Calculated properties

2H-SiC (P63mc), (10-10) surface, 5.4 Å film, hydrogen-capped; HSE06@PBE; electron affinity (EA) 1.21 eV
4H-SnS2 (P63mc), sheet, 1 layer; LDA; theoretical bandgap energy 1.39 eV; vs experiment: bulk SnS2 (4-layer polytype, P63mc): band gap 2.22 eV (optical absorption)
LaCoSi (P4/nmm), (100) facet, 4.1 Å film; GGA-PBE; surface energy σ 1.20 J/m^2
Ge₂SiC (Pmn2₁), (100) facet, 9.3 Å film; r2SCAN+SOC; E_vac − EF 4.55 eV